Calculations on SbTe in P-3m1 with rev-vdW-DF2 yield a formation energy from the elements of -0.10 eV per atom.

Calculations on Lu2YS4 in Cmmm with r2SCAN meta-GGA yield an average interband ε_2 from 800 to 2500 nm of 0.1, an average 700–1350 nm optical absorption per particle volume for a small spherical nanoparticle in water of 28.4 μm² per μm³ and an average 400–700 nm optical absorption per particle volume for a small spherical nanoparticle in water of 2.9 μm² per μm³.

With r2SCAN+rVV10, we obtain for stibioclaudetite (SbAsO3) in P2_1/c a ρ of 5.12 g/cm3 and a cohesive energy (E_coh) of 4.27 eV per atom.

With PET-OMat, anharmonic (SCPH), on a structure that the potential relaxed and DFT didn't, we obtain for LiPrCl4 in P-6 (temperature: 300) a static ω_min in the supercell (SCPH, ML potential, T = 300 K) of -64 cm-1, a lowest cell-doubling ω_static (SCPH, 300 K, MLIP) of -64 cm-1, a static SCPH frequency of the lowest zone-center optical mode (when polar) at 300 K using an MLIP of -49 cm-1, an anharmonicity score σ^A with quantum zero-point fluctuations at 300 K from SCPH using an MLIP of 0.54 and an anharmonicity measure σ^A at 300 K without zero-point motion (SCPH, machine-learned potential) of 0.51.

Calculations on RhTe in Pm-3m with DFT (PBEsol) yield a formation energy from the elements of -0.01 eV per atom.

Calculations on TlSmO2 in R-3m with r2SCAN meta-GGA yield a ρ of 8.96 g/cm3 and a formation energy with respect to competing phases of 106 meV/atom.

Experimentally, LiZnP (F-43m) has a highest zone-centre phonon of 363 cm⁻¹ (Raman scattering). With r2SCAN+rVV10, we obtain for Nowotny–Juza LiZnP (remark: without LO-TO splitting) a highest-frequency Γ mode without LO–TO splitting of 384 cm-1.

With HSE06+D3, we obtain for Bi2S2IBr in P2/c a theoretical min. direct gap of 1.76 eV, a ρ of 6.09 g/cm3 and a formation energy with respect to competing phases of 84 meV/atom.